First-principles data

compound & space group & system & method & remark & result & lab value \\
\hline
potassium gold hydride KAuH$_{3}$ & #139 & Rb-on-K substitution, 1-in-8 replacement & HSE06 hybrid DFT & - & calculated widest band gap in the vicinity of the Fermi level 2.501 eV; calculated gap between the highest occupied and lowest unoccupied levels 2.501 eV & - \\
Mo$_{5}$S$_{3}$Se$_{7}$ & No. 8 & Te-on-S substitution (Te$_{S}$) (site 2 of 3), with 16.7% tellurium & GFN1-xTB (tight binding) & - & calculated widest band gap in the vicinity of the Fermi level 1.014 eV; calculated gap between the highest occupied and lowest unoccupied levels 1.014 eV & - \\
Ag$_{2}$TeS & No. 7 & neutral vacant Ag site (Va$_{Ag}$) (next to 3 Ag, 1 S and 2 Te), supercell of 32 atoms & HSE06 hybrid DFT & - & calculated widest band gap in the vicinity of the Fermi level 0.922 eV; calculated gap between the highest occupied and lowest unoccupied levels 0.000 eV & - \\
Cs$_{3}$Na$_{3}$As$_{2}$ & No. 166 & Pb-on-Na substitution (Pb$_{Na}$), on 1 of 12 sublattice sites & HSE06 hybrid DFT & - & calculated widest band gap in the vicinity of the Fermi level 0.498 eV; calculated gap between the highest occupied and lowest unoccupied levels 0.498 eV & - \\
cubic perovskite TlMnCl$_{3}$ & No. 221 & Cu-on-Mn substitution (Cu$_{Mn}$), on 1 of 6 sublattice sites & r2SCAN+rVV10 & - & calculated widest band gap in the vicinity of the Fermi level 2.326 eV; calculated gap between the highest occupied and lowest unoccupied levels 0.000 eV & - \\
beta-MgMoO$_{4}$ & - & Co-on-Mg substitution (Co$_{Mg}$) (site 2 of 2), on 1 of 8 sublattice sites & r2SCAN meta-GGA & - & calculated widest band gap in the vicinity of the Fermi level 1.621 eV; calculated gap between the highest occupied and lowest unoccupied levels 1.621 eV & MgMoO4 (C2/m): optical gap 4.97 eV (the energy at which the edge's Urbach tails converge, from 100 to 500 K, by optical absorption, on a single crystal) \\
beta-Lu$_{2}$Si$_{2}$O$_{7}$ & - & In-on-Si substitution (In$_{Si}$), on 1 of 8 sublattice sites & M06-SX & - & calculated widest band gap in the vicinity of the Fermi level 3.692 eV; calculated gap between the highest occupied and lowest unoccupied levels 2.397 eV; net spin magnetic moment per cell 1 Bohr magnetons; largest local magnetic moment (spin contribution) 0.721 Bohr magnetons & undoped Lu2Si2O7 (C2/m): optical gap 7.15 eV (10 K, exciton peak in synchrotron VUV luminescence excitation) \\
HfSe$_{3}$ & - & S-on-Se substitution (S$_{Se}$) (3-fold site) in a sheet, on 1 of 48 sublattice sites & HISS & - & calculated widest band gap in the vicinity of the Fermi level 1.586 eV; calculated gap between the highest occupied and lowest unoccupied levels 1.586 eV & - \\
Mg$_{2}$ZnS$_{2}$Se & No. 36 & Cu-on-Zn substitution (Cu$_{Zn}$), on 1 of 8 sublattice sites & r2SCAN meta-GGA & - & calculated widest band gap in the vicinity of the Fermi level 2.688 eV; calculated gap between the highest occupied and lowest unoccupied levels 0.290 eV & - \\
Mg$_{2}$HfSnO$_{6}$ & No. 146 & neutral vacant Mg site (Va$_{Mg}$) (site 1 of 2), supercell of 40 atoms & optB88-vdW & - & calculated widest band gap in the vicinity of the Fermi level 3.844 eV; calculated gap between the highest occupied and lowest unoccupied levels 0.029 eV & - \\
ordered Cs$_{1.5}$Rb$_{0.5}$KBi & P3m1, #156 & Rb-site Na (Na$_{\mathrm{Rb}}$), 1-in-4 replacement & r2SCAN meta-GGA & - & calculated widest band gap in the vicinity of the Fermi level 0.289 eV; calculated gap between the highest occupied and lowest unoccupied levels 0.289 eV & - \\
Mg3Cd2Zn2O7 & Cm & Al substituting for Mg (site 3 of 3), 1 in 9 & HSE06 hybrid DFT & - & calculated widest band gap in the vicinity of the Fermi level 2.109 eV; calculated gap between the highest occupied and lowest unoccupied levels 0.000 eV & - \\
ZnS & No. 156 & - & PBE0 & - & calculated widest band gap in the vicinity of the Fermi level 4.018 eV; calculated gap between the highest occupied and lowest unoccupied levels 4.018 eV & ZnS (cubic, F-43m): band gap 3.68 eV (298 K) \\
Cu2ZnSnS4 & I-42m & Re substituting for Sn, 1 in 5 & HSE12s & - & calculated widest band gap in the vicinity of the Fermi level 1.240 eV; calculated gap between the highest occupied and lowest unoccupied levels 1.240 eV; net spin magnetic moment per cell 1 Bohr magnetons; largest local magnetic moment (spin contribution) 0.585 Bohr magnetons & - \\
Ba4NiSbO8 & P2/m & - & HSE06 hybrid DFT & doubtful & calculated widest band gap in the vicinity of the Fermi level 1.594 eV & - \\
Ti$_{3}$SiO$_{8}$ & No. 6 & neutral interstitial Si (Si$_{i}$), supercell of 24 atoms & HLE16 & - & calculated widest band gap in the vicinity of the Fermi level 1.812 eV; calculated gap between the highest occupied and lowest unoccupied levels 0.254 eV & - \\
InAl$_{2}$PAs$_{2}$ & No. 156 & neutral As on the In site (As$_{In}$) (next to 3 As and 1 P), supercell of 48 atoms & PBE0 & - & calculated widest band gap in the vicinity of the Fermi level 1.580 eV; calculated gap between the highest occupied and lowest unoccupied levels 1.580 eV & - \\
Ca2PdH4 & I4/mmm & neutral Ca vacancy, 35-atom cell & DFT-LDA & - & calculated widest band gap in the vicinity of the Fermi level 0.720 eV; calculated gap between the highest occupied and lowest unoccupied levels 0.000 eV & - \\
Mg$_{3}$CdZn$_{2}$Te$_{6}$ & No. 8 & - & GW (G₀W₀@r2SCAN) & - & calculated widest band gap in the vicinity of the Fermi level 2.655 eV; calculated gap between the highest occupied and lowest unoccupied levels 2.655 eV & - \\
Ba$_{2}$TlNbO$_{6}$ & No. 148 & neutral interstitial H (H$_{i}$), supercell of 30 atoms & HSE06 hybrid DFT & - & calculated widest band gap in the vicinity of the Fermi level 2.668 eV; calculated gap between the highest occupied and lowest unoccupied levels 0.000 eV & - \\
In$_{4}$Ga$_{2}$Te$_{3}$Se$_{3}$ & No. 156 & - & HSE06+D3(BJ) & - & calculated widest band gap in the vicinity of the Fermi level 0.956 eV; calculated gap between the highest occupied and lowest unoccupied levels 0.956 eV & - \\
KFeO$_{2}$ & No. 122 & - & HSE06 hybrid DFT & - & calculated widest band gap in the vicinity of the Fermi level 4.622 eV; calculated gap between the highest occupied and lowest unoccupied levels 4.622 eV; largest local magnetic moment (spin contribution) 3.870 Bohr magnetons & KFeO2 (Pbca): ordered moment 3.91 μB (for Fe) \\
In$_{2}$GaAlN$_{4}$ & No. 111 & - & vdW-DF-C09 & - & calculated widest band gap in the vicinity of the Fermi level 0.873 eV; calculated gap between the highest occupied and lowest unoccupied levels 0.873 eV & - \\
MgSiO$_{3}$ post-perovskite & No. 63 & Sn-on-Mg substitution (Sn$_{Mg}$), on 1 of 6 sublattice sites & HSE06 hybrid DFT & - & calculated widest band gap in the vicinity of the Fermi level 3.540 eV; calculated gap between the highest occupied and lowest unoccupied levels 3.540 eV & undoped MgSiO3 (enstatite, Pbca): band gap 8.8 eV (300 K, normal-incidence specular reflectance) \\